First-principles data

MoSnPb (Ima2, no. 46) | HSE | ΔE$_{f}$ 0.2 eV atom⁻¹
Mg$_{2}$SrBr$_{6}$ (P$\bar{6}$2m, no. 189) | LAK (remark: doubtful: it includes the strain energy of another functional's geometry) | ΔE$_{f}$ -1.8 eV atom⁻¹
Na$_{6}$OTe$_{2}$ (Fm$\bar{3}$m, no. 225) | r²SCAN | ΔE$_{f}$ -1.1 eV atom⁻¹
Ba2AuSb (Amm2) | r²SCAN | ΔE$_{f}$ -1.1 eV atom⁻¹
Hf$_{2}$V$_{2}$CN$_{3}$ (P4/mmm, no. 123) | GGA-PBEsol | ΔE$_{f}$ -1.2 eV atom⁻¹
tetragonal SiS$_{2}$ | RPA@r2SCAN | ΔE$_{f}$ -0.9 eV atom⁻¹ [experimental value: SiS2 (Ibam): formation enthalpy -250 kJ/mol (298 K, thermochemical tables)]
Ti6AuTe2 (P-62m) | SG4 | ΔE$_{f}$ -0.5 eV atom⁻¹
ZrV2CN2 (Imm2) | RPA@r2SCAN | ΔE$_{f}$ -1.0 eV atom⁻¹
La$_{4}$Se$_{3}$SAt$_{4}$ (Cm, no. 8) | HSE06+D3(BJ) | ΔE$_{f}$ -2.1 eV atom⁻¹
Na3NbSe4 (I-43m) | GGA-PBEsol | ΔE$_{f}$ -0.9 eV atom⁻¹
SnZr2S3Se3 (P3m1) | HSE06+D3(BJ) | ΔE$_{f}$ -1.3 eV atom⁻¹
In$_{2}$Ga$_{3}$AlP$_{6}$ (P$\bar{4}$m2, no. 115) | GGA-PBEsol | ΔE$_{f}$ -0.3 eV atom⁻¹
Cu$_{2}$Br$_{3}$Cl (Pm, no. 6) | rVV10 | ΔE$_{f}$ -0.6 eV atom⁻¹
CoPt$_{5}$Cu$_{6}$ (P$\bar{6}$2m, no. 189) | HSE (remark: doubtful) | ΔE$_{f}$ -0.2 eV atom⁻¹
TaNbSn (I4mm) | GGA-PBEsol | ΔE$_{f}$ -0.1 eV atom⁻¹
BaAl$_{2}$O$_{4}$ (C2, no. 5) | AM05 | ΔE$_{f}$ -3.0 eV atom⁻¹ [experimental value: BaAl2O4 (P63): formation enthalpy -2324 kJ/mol, or -3.441 eV/atom (298 K, Kubaschewski's thermochemical tables)]
triclinic BeAg2SnTe3Se (P1) | HSE | ΔE$_{f}$ -0.3 eV atom⁻¹
TiIr (Cmcm, no. 63) | LDA (remark: doubtful: it includes the strain energy of another functional's geometry) | ΔE$_{f}$ -0.9 eV atom⁻¹
InB$_{2}$AlP$_{4}$ (Pm, no. 6) | WC (remark: doubtful: it includes the strain energy of another functional's geometry) | ΔE$_{f}$ 0.0 eV atom⁻¹
orthorhombic Cu2GeSe3 (Imm2) | HSE (remark: doubtful: it includes the strain energy of another functional's geometry) | ΔE$_{f}$ -0.3 eV atom⁻¹ [experimental value: formation enthalpy -174.5 kJ/mol, or -0.3014 eV/atom (298 K, EMF)]
As$_{2}$SnSe$_{5}$ (P1, no. 1) | rVV10 | ΔE$_{f}$ -0.1 eV atom⁻¹
In$_{5}$AsSb$_{4}$ (Imm2, no. 44) | vdW-DF (remark: doubtful: it includes the strain energy of another functional's geometry) | ΔE$_{f}$ -0.1 eV atom⁻¹
SrYSi$_{4}$ (I$\bar{4}$m2, no. 119) | HSE | ΔE$_{f}$ -0.5 eV atom⁻¹
Ti3S2Se4 (P-3m1) | optB88-vdW (remark: doubtful: it includes the strain energy of another functional's geometry) | ΔE$_{f}$ -1.4 eV atom⁻¹
Ta$_{5}$Pb (Cmmm, no. 65) | PET-OMAD-S (machine-learned potential) | ΔE$_{f}$ 0.2 eV atom⁻¹
La$_{2}$GaGe (Fm$\bar{3}$m, no. 225) | MS2 | ΔE$_{f}$ -0.6 eV atom⁻¹
TaTi$_{2}$ (Cmmm, no. 65) | r2SCAN+D3(BJ) | ΔE$_{f}$ 0.1 eV atom⁻¹
LaInGaAl2 (Cmcm) | r²SCAN | ΔE$_{f}$ -0.4 eV atom⁻¹
YLuCu2Te4 (P2/m) | optPBE-vdW | ΔE$_{f}$ -0.9 eV atom⁻¹
CoNi$_{2}$Cu$_{3}$Sn$_{6}$ (R$\bar{3}$, no. 148) | MACE-MPA-0 (machine-learned potential) | ΔE$_{f}$ -0.1 eV atom⁻¹
W$_{2}$MoSi (P4$_{2}$/mmc, no. 131) | LDA (remark: doubtful: it includes the strain energy of another functional's geometry) | ΔE$_{f}$ -0.2 eV atom⁻¹
Hg$_{4}$SSe$_{3}$ (Pm, no. 6) | r2SCAN-L | ΔE$_{f}$ -0.2 eV atom⁻¹